Formula, Symmetry, Theory, Average volume per atom [Å^3/atom], experiment
SrGeF6, No. 166, r2SCAN meta-GGA, 12.4, -
MoDyB4, No. 55, r2SCAN meta-GGA, 10.5, -
Mg5Ca6Sr, No. 65, r2SCAN meta-GGA, 33.9, -
Al5Ti, No. 65, r2SCAN meta-GGA, 15.8, -
Ta5P4, No. 87, r2SCAN meta-GGA, 17.5, -
Bi5TiLa3, No. 193, r²SCAN+rVV10, 29.5, "volume 29.26 Å³/atom (293 K, diffraction)"
Mg6RhAu2, P-3m1, r2SCAN meta-GGA, 17.8, -
ZrPuBa2O6, No. 225, r2SCAN meta-GGA, 15.9, -
Ga5Zn3La2, No. 115, r2SCAN meta-GGA, 19.7, -
Sn3Ir2Y3, No. 63, r2SCAN meta-GGA, 23.1, -
Nb3BaTe3, No. 11, r²SCAN+rVV10, 27.6, -
CaSnSb, Cmcm, r²SCAN+rVV10, 27.4, -
tetragonal ReCsO4, No. 141, r2SCAN meta-GGA, 21.5, -
RbCs2F3, No. 139, r2SCAN meta-GGA, 25.7, -
RbCsGeTe3, No. 12, r²SCAN+rVV10, 42.6, -
Sn3ZnLa5, No. 193, r2SCAN meta-GGA, 31.6, -
OsAg6F12, No. 148, r2SCAN meta-GGA, 15.6, -
SnAg2AsSe4, No. 1, r2SCAN meta-GGA, 23.4, -
AgNiF6, P21/c, r²SCAN+U, 12.4, -
PaCs2I5F, No. 107, r²SCAN+rVV10, 44.9, -
Sn2Pd5La, No. 71, r2SCAN meta-GGA, 19.7, -
LaAgS2O8, No. 164, r2SCAN meta-GGA, 15.0, -
Pt12ZnIn3, P4/mmm, r2SCAN meta-GGA, 15.8, -
TiHfRbN3, No. 63, r2SCAN meta-GGA, 14.3, -
Ru2TlO8, No. 12, r2SCAN meta-GGA, 17.0, -
In3Ir2Zr2Hf, No. 38, r2SCAN meta-GGA, 20.0, -
PuFe2Cl8, No. 12, r²SCAN+U+rVV10, 26.9, -
PtSc2Y, No. 71, r2SCAN meta-GGA, 23.1, -
C12H18ClIrO, No. 2, r²SCAN+rVV10, 9.4, -
AlGaBaO4, No. 5, r2SCAN meta-GGA, 15.4, -
Sn5Li2Cl12, No. 12, r²SCAN+rVV10, 26.6, -
SnNaSbBr6, No. 102, r²SCAN+rVV10, 33.5, -